Computed values

* Zr6Fe7In16 (I4/mmm): DFT-PBE volume 19.9 Å³ per atom
* Sn2S3Se (Pm): PET-OMAD-S+D3(BJ) (machine-learned potential) energy relative to the P21/m order 0.739 meV/atom
* ZrSi4N5 (R-3m): DFT-PBE volume 10.5 Å³ per atom
* Cd3Zn2O5 (I4/mmm), using the Mg3Zn2O5 cell parameters: DFT (LDA) (remark: doubtful: the gap is so narrow that the bands may be crossed or inverted) calculated smallest direct gap 2.124 eV; vs experiment: Cd0.6Zn0.4O (alloy, Fm-3m): smallest direct gap = 2.7 eV (film)
* MgGePBi (R3m), -0.8% axial strain in the [1-100] direction: DFT-PBE mean Fermi velocity 7.650 10⁵ m/s, energy relative to the unstrained cell 0.549 meV/atom
* InSbSeTe2, two-dimensional crystal: HSEsol (remark: doubtful) ionization energy 5.80 eV
* Ca2MgZn3O6 (R3): PBE+D3(BJ) electron effective mass 0.26 electron masses
* HfSe2, two-dimensional crystal, biaxial in-plane strain ε = +4%: DFT-PBEsol mean distance to the nearest neighbour 2.686 Å, height between the outermost atoms 3.005 Å, shortest distance from Se to its first shell of neighbours 2.686 Å, longest distance from Se to its first shell of neighbours 2.686 Å
* Li6NbAsO8 (P2): vdW-DF-C09 volume 9.1 Å³ per atom
* Nb2O5 (I4/mmm): DFT-PBE calculated band gap 1.06 eV; vs experiment: Nb2O5 (phase not stated): band gap = 3.4 eV (approximate)
* Pt3Fe (Cmmm): MEAM (force field) volume 14.2 Å³ per atom; vs experiment: Pt3Fe (Pm-3m): volume = 14.42 Å³/atom (diffraction)
* CdZn3S3Se (P3m1): Stillinger-Weber (force field) shear modulus (Hill average) 36.01 GPa, Young's modulus (Hill average) 93.80 GPa, elastic constant C11 126.8 GPa, elastic constant C12 54.24 GPa, elastic constant C13 52.79 GPa, elastic constant C33 139.8 GPa